perovskite KZnF3 was studied in BLYP, where its polycrystalline shear modulus G equals 31.0 GPa, its Young's modulus of a randomly oriented polycrystal equals 80.5 GPa, its effective isotropic Poisson ratio equals 0.298, its single-crystal elastic constant C11 equals 108 GPa, its single-crystal elastic constant C12 equals 46.0 GPa and its single-crystal elastic constant C13 equals 46.0 GPa. Experiment gives it a shear modulus of 39.2 GPa (perovskite, 295 K, Hill average of measured single-crystal constants, ultrasonic pulse), a Poisson's ratio of 0.289 (cubic perovskite, 295 K, Hill average of measured single-crystal elastic constants, ultrasonic pulse), a C11 of 134.5 GPa and a C12 of 52.7 GPa.

full-Heusler Ru2VSi was studied in DFT-LDA (remark: in its own antiferromagnetic order), where its magnetic moment equals 0.00 μ_B/atom.

YB4 (P4/mbm, #127) was studied in revPBE, where its E_form equals -0.59 eV atom⁻¹. In the lab, it shows a formation enthalpy of -261.7 kJ/mol (UB4 type, 298 K, reaction calorimetry with Pt).

Na3Li(SO4)2·6H2O (R3c) was studied in GGA-PBE, where its bulk modulus B equals 29 GPa.

α-NbO2 (I4_1/a, #88) was studied in revPBE+D3, where its single-crystal elastic constant C33 equals 367 GPa, its single-crystal elastic constant C44 equals 83.3 GPa and its single-crystal elastic constant C66 equals 43.1 GPa. When NbO2 (I41/a) is measured, the C33 is 388 GPa (low-temperature phase (distorted rutile), at low temperature), the C44 is 94 GPa (low-temperature phase (distorted rutile), at low temperature) and the C66 is 57 GPa (single crystal, 293 K).

DyVO4 (I41/amd) (on the r2SCAN structure) was studied in PBE0 (remark: 4f levels left out), where its calculated direct band gap equals 5.25 eV. In the lab, it shows a band gap of 3.65 eV (powder, diffuse reflectance).

Within r2SCAN-L, covellite CuS (P63/mmc) (remark: without LO-TO splitting) is found to have a highest optical phonon frequency at Γ of 424 cm⁻¹. In experiments on CuS (P63/mmc), the highest zone-centre phonon is 475 cm⁻¹ (film, Raman spectroscopy).

Within PBE0, Nd2Te3 (Pnma, #62) is found to have an E_form of -1.77 eV atom⁻¹. When Nd2Te3 (phase not stated) is measured, the formation enthalpy is -190 kcal/mol (298 K).

Sb2O5 (C2/c) was studied in vdW-DF-cx, where its a-axis lattice constant equals 12.743 Å, its b-axis lattice constant equals 4.836 Å, its lattice parameter c equals 5.467 Å and its ∠(a, c) equals 103.77 degrees. Experimentally, it has a = 12.65, b = 4.78, c = 5.42 Å (powder, X-ray diffraction, on the paper's own axes).

Within revTPSS, CsErZnTe3 (Cmcm, #63) (remark: 4f levels left out) is found to have a calculated band-gap energy of 1.41 eV. As measured, it has a band gap of 2.12 eV (approximate value).

IrGe (Pnma, #62) was studied in r2SCAN+rVV10, where its a-axis lattice constant equals 5.566 Å, its b-axis lattice constant equals 3.541 Å and its lattice parameter c equals 6.273 Å. In the lab, it shows a = 5.611, b = 3.49, c = 6.281 Å (diffraction, on the paper's own axes).

antifluorite Be2C was studied in revTPSS, where its E_form equals -0.26 eV atom⁻¹. When Be2C (Fm-3m) is measured, the formation enthalpy is -116.9 kJ/mol (298 K).